Simulation summary

Compound, Symmetry, Case, Theory, Result, measured
ZnNbOCl4, Cm, -, r2SCAN+D4, E_form -1.80 eV atom⁻¹, -
lanthanum hexaboride (LaB6), Pm-3m, -, PBEsol, ρ(300 K) for 8 nm × 8 nm wire 29.4 μΩ-cm, -
Yb2O2CN2, P-3m1, -, r²SCAN, density ρ 7.50 g/cm³; ΔE vs. competing phases -44 meV per atom; cohesive energy of the solid 5.93 eV atom⁻¹, -
LuLiO2, I41/amd, -, r²SCAN, net magnetization 0.00 μ_B/atom, -
TaOI2, C2/m, temperature: 300, "Boltzmann equation in PET-MAD, on a structure that the potential relaxed and DFT didn't", "coherence fraction κC/κL at 300 K (MLIP, BTE) 1 %; Γ_4ph/Γ_total of heat-carrying modes (300 K, BTE, ML potential) 10 %; cutoff MFP giving half of the total lattice thermal conductivity at 300 K by the BTE with a machine-learned force field 31.6 nm; a-axis lattice thermal conductivity at 300 K (BTE, machine-learned potential) 1.22 W m⁻¹ K⁻¹; BTE-calculated LTC along the b axis at 300 K using a machine-learning force field (MLFF) 18.42 W m⁻¹ K⁻¹; κL,c(300 K) from MLIP + phonon BTE 11.76 W m⁻¹ K⁻¹", -
TiURb2O6, R3m, -, HSE06, calculated Eg (direct) 3.53 eV; calculated Eg^SOC 3.15 eV, -
Pb2K2S3, P2/c, -, r²SCAN, E_form -0.94 eV atom⁻¹, -
β-dipotassium ditelluride, -, -, r2SCAN+rVV10, density ρ 3.41 g/cm³; ΔE vs. competing phases 17 meV per atom; cohesive energy of the solid 2.71 eV atom⁻¹, -
silver(I) perrhenate (AgReO4), P42/m, -, r²SCAN, mean atomic volume 24.8 Å³ per atom, "AgReO4 (I41/a): volume = 14.18 Å³/atom (297 K, diffraction)"
ZnCaSi2, Cmcm, -, r2SCAN+rVV10, density ρ 3.60 g/cm³; ΔE vs. competing phases 41 meV per atom; cohesive energy of the solid 3.75 eV atom⁻¹; DOS at the Fermi level 0.23 per eV per atom, -
Ruddlesden-Popper distrontium titanate, I4/mmm, -, DD-r2SCANH with spin-orbit coupling, calculated energy gap 4.32 eV, "band gap = 3.25 eV (powder, photoelectrochemical photocurrent spectrum)"
Sn3Mg5, P4/nmm, -, r²SCAN, calculated energy gap 0.00 eV, -
NaVO4H2, C2, -, r²SCAN, net magnetization 0.00 μ_B/atom, -
Tl3NbSe4, I-43m, "temperature: 600, doping: 21", r2SCAN's bands with HSE06's correction to the gap (without spin-orbit coupling), calculated band gap of the band structure used (negative for band overlap) 2.62 eV, -
γ-cuprous iodide, -, -, r2SCAN+rVV10, density ρ 5.91 g/cm³; cohesive energy of the solid 2.96 eV atom⁻¹, "density = 5.63 g/cm³ (marshite), cohesive energy = 2.66 eV per atom (heats of formation)"
Cs2Se3S2, Cmc21, -, r²SCAN, E_form -0.71 eV atom⁻¹, -
molybdic oxide (MoO3), I4mm, -, r2SCAN+D4, "electron density-of-states effective mass 1.29 mₑ; smallest vertical gap to the next band up among states near the conduction band edge 3.73 eV; electron effective mass in the lightest direction 0.18 mₑ; energy of the next band above the CBM at the same k-point, relative to the CBM 4.02 eV; hole density-of-states effective mass 4.46 mₑ; minimum splitting between the top two valence bands near the VBM 1.32 eV", -
Bi4Te2S, R-3m, -, HSE06 with spin-orbit coupling, HSE06 band gap including spin–orbit coupling 0.00 eV; HSE06 topologically non-trivial gap 0.00 eV, -
InAlTe3, Cc, -, r²SCAN, mean atomic volume 35.3 Å³ per atom, -
CClF3, Cmc21, -, rev-vdW-DF2, mean atomic volume 17.0 Å³ per atom, -
SnIrZr, P-62m, -, r²SCAN, mean atomic volume 19.3 Å³ per atom, volume = 18.88 Å³/atom (diffraction)
Hf3TiC2Cl4, P3m1, -, r2SCAN+rVV10, density ρ 7.25 g/cm³; ΔE vs. competing phases 7 meV per atom; cohesive energy of the solid 6.27 eV atom⁻¹; DOS at the Fermi level 0.25 per eV per atom, -
PdRhMg2Sb2, P-4m2, -, r²SCAN, calculated energy gap 0.00 eV, -
NiFeMn2, P4mm, -, r²SCAN, "signed spin polarisation of the current (majority +, minority −) 0.0 %; minimum directional plasma frequency 1.36 eV; free-carrier plasma frequency along the direction where it is highest 3.63 eV; ρλ figure of merit 21.8 10⁻¹⁶ Ω m²; ρ × λ (best axis) 16.7 10⁻¹⁶ Ω m²; resistivity scaling figure of merit ρ0 × λ (worst axis) 55.1 10⁻¹⁶ Ω m²", -
HfScN2, R-3m, -, "r2SCAN, for the best-conducting or the mean polarisation", first plasmon energy Ep (best-conducting or mean polarisation) 2.52 eV, -
AlHF4, Cccm, -, a symmetry test for piezoelectricity, abs(d33) 0.0 pC/N; max. k_t² 0.0 %; maximum longitudinal piezoelectric charge constant 0.0 pC/N; max. longitudinal piezoelectric e coefficient 0.00 C/m2; highest longitudinal piezoelectric g coefficient 0 mV m/N; piezoelectric d coefficient for hydrostatic loading 0.0 pC/N, -
ScKTe2, I4/mcm, -, r2SCAN+rVV10, net magnetization 0.00 μ_B/atom, -
Sn3In2Te4, P-3m1, -, r²SCAN, density ρ 6.30 g/cm³; ΔE vs. competing phases 59 meV per atom; cohesive energy of the solid 2.90 eV atom⁻¹; DOS at the Fermi level 0.04 per eV per atom, -
In2Sr3P4, Pnnm, -, HSE06, calculated energy gap 1.33 eV, -
mercury(I) tungstate (Hg2WO4), I222, -, r2SCAN+D4, density ρ 8.43 g/cm³; ΔE vs. competing phases 99 meV per atom, -
Nowotny–Juza lithium zinc nitride, -, -, r²SCAN, "electron density-of-states effective mass 0.15 mₑ; electron effective mass in the lightest direction 0.16 mₑ; heaviest principal electron mass 0.16 mₑ; energy of the next band above the CBM at the same k-point, relative to the CBM 5.00 eV; hole density-of-states effective mass 2.61 mₑ; hole effective mass in the lightest direction 0.87 mₑ", -
Zn3Nd2P4, P63/mmc, -, r2SCANh, E_form -1.00 eV atom⁻¹, -